DFT results

When Ni₃Pd₂Pt₂ (Cmmm, #65) is calculated with r2SCAN, the average volume per atom is 13.8 Å³ per atom. We ran PBEsol on Cl₆CsHgTl (P312, #149) and found that its formation energy from the elements is -1.02 eV atom⁻¹. When MnSb2O6 (P42/mnm) is calculated with PBEsol (remark: not the ground state), the average volume per atom is 11.7 Å³ per atom. Experimentally, MnSb2O6 (P321) has a volume of 11.75 Å³/atom (diffraction). When FeW₃ (Fm3̄m, #225) is calculated with EAM (force field) (remark: without LO-TO splitting), the highest phonon wavenumber at q = 0 (without LO–TO splitting) is 228 cm^-1. When F₂NiPt (R3̄m, #166) (biaxially strained by +2.4% in the (0001) plane) is calculated with rev-vdW-DF2, the DOS near EF (about ±0.2 eV) is 0.810 states/eV per atom, the avg. Fermi velocity vF is 2.419 10⁵ m/s, the spin polarization near the Fermi level is 2.17 %, the maximum atom-resolved spin moment is 1.608 μB, the elastic strain energy is 9.304 meV/atom and the average of the two in-plane principal stresses (tension taken as positive) is 4.396 GPa. When GaIn₃O (Pm3̄m, #221) (cell parameters taken from Y₃GaO) is calculated with MACE-MPA-0 (machine-learned potential), the bulk modulus is 33 GPa. We ran ωB97X on cubic TiS2 (Fd-3m) and found that its calculated smallest direct gap is 4.261 eV. We ran HSE06 on AgCdGaSeTe₂ (Cc, #9) ((100)-plane biaxial strain: +3%, cell clamped out of plane) and found that its calculated smallest direct gap is 0.844 eV and its average of the two in-plane principal stresses (tension taken as positive) is 2.816 GPa. We ran PBEsol on W2Ag4CuNi (P4/nmm) and found that its formation energy from the elements is 0.73 eV atom⁻¹. When Bi₂PbS₄ (Cmcm, #63) is calculated with HSE06 (remark: doubtful), the k (589 nm) is 0.399. When AgAsCuO₃ (Pc, #7) is calculated with PBEsol, the lowest zone-center optical phonon frequency (negative if imaginary) is 41.85 cm^-1. When Mo₂NbPtTe₈ (P2/m, #10) is calculated with LDA (VWN), the DOS near EF (about ±0.4 eV) is 0.703 states/eV per atom.